First-principles data

[PET-MAD-S 1.6+D3(BJ) (machine-learned potential)] ordered Mg0.5Cd0.5Cl2, atomically thin sheet, +1% uniaxial strain in its plane, at right angles to a shortest lattice vector: strain energy E_s = 0.417 meV per atom, in-plane uniaxial stress (+ tensile, − compressive) = 0.327 N/m
[PBEsol] S2Se2SnV, atomically thin sheet: lattice parameter along the a axis = 3.439 Å, unit-cell edge length b = 6.469 Å, mean NN distance = 2.428 Å, geometric thickness (center to center of the outermost atoms) = 2.942 Å
[PBEsol] rhombohedral Ni3TeO6 (nickel orthotellurate) (R3, rhombohedral), -2% biaxial strain in the (0001) plane: theoretical energy band gap = 0.2 eV [experiment: Ni3TeO6 (R3): optical gap 2.6 eV (roughly, the onset of strong interband transitions, at 4.2 and 300 K, from optical transmittance, on a single crystal)]
[PBEsol] WZ indium phosphide: mean atomic volume = 25 Å^3/atom [experiment: InP (F-43m): volume 25.41 Å³/atom (diffraction)]
[LDA] cubic BiInIr (F-43m, cubic): electronic density of states near the Fermi level (within about 0.2 eV) = 0.445 states/eV per atom, mean magnitude of the group velocity on the Fermi surface = 6.976 10⁵ m/s
[PBE] Sr2HfZrO6 (I4/m): lattice parameter along the a axis = 5.799 Å, c lattice constant = 8.373 Å, ρ = 6.380 g/cm³, mean NN distance = 2.200 Å
[WC] monoclinic ordered Hf0.8Zr0.2O2 (C2/m, monoclinic), at 2.5 GPa: theoretical minimum direct band gap = 3.623 eV
[PBEsol] orthorhombic LaMnSi2 (Cmcm, orthorhombic), -2% biaxial strain in the (010) plane: magnetic moment = 0.5 μB per atom [experiment: LaMnSi2 (Cmcm): net moment 0.45 μB/atom (extrapolated to infinite field, at 4.2 K, by magnetic measurements, on a polycrystal)]